rhombohedral Sn₂SrAs₂ in #166
functional: GGA-PBEsol
atomic volume: 27.2 Å³ per atom
experiment: volume = 27.27 Å³/atom (diffraction)